We ran r²SCAN on ordered Mg0.75Hg0.25S0.75Se0.25 (space group No. 8) and found that its CBM effective mass is 0.22 m₀. We ran r²SCAN on AgAuAl2O4 (space group No. 187) (at 2.5 GPa) and found that its lowest optical phonon frequency at Γ (imaginary shown as negative) is 56.08 cm⁻¹, its lattice thermal conductivity (κ_xx + κ_yy + κ_zz)/3 at room temperature is 41.75 W/mK, its lattice thermal conductivity κ_⊥ (normal to c) at room temperature is 47.80 W/mK, its phonon thermal conductivity along the c-axis at room temperature is 29.66 W/mK and its lattice thermal conductivity (κ_xx + κ_yy + κ_zz)/3 at room temperature with one isotope per element is 42.03 W/mK. When Mg4AuIn (space group No. 97) is calculated with GGA-PBEsol (remark: without LO-TO splitting), the top zone-centre optical mode is 255 cm⁻¹. When ZrAl3 (space group No. 221) (at 12 GPa) is calculated with LDA, the atomic volume is 15 Å3/atom. Measurements on ZrAl3 (I4/mmm) at ambient pressure find a volume of 17.34 Å³/atom (diffraction). We ran GGA-PBEsol on Ca2PdZn3 (space group No. 166) and found that its atomic volume is 19 Å3/atom. When VIr2Rh (space group P4/mmm) is calculated with optB88-vdW, the atomic volume is 14 Å3/atom. We ran GGA-PBEsol on Ta2PtAl3 (space group P63/mmc) (remark: without LO-TO splitting) and found that its top zone-centre optical mode is 543 cm⁻¹. When CaIn2O4 (space group No. 11) is calculated with LDA, the calculated band gap is 2.0 eV. In the lab, CaIn2O4 (Pnma) shows a band gap of 3.2 eV (powder, approximate, RuO2-loaded photocatalyst).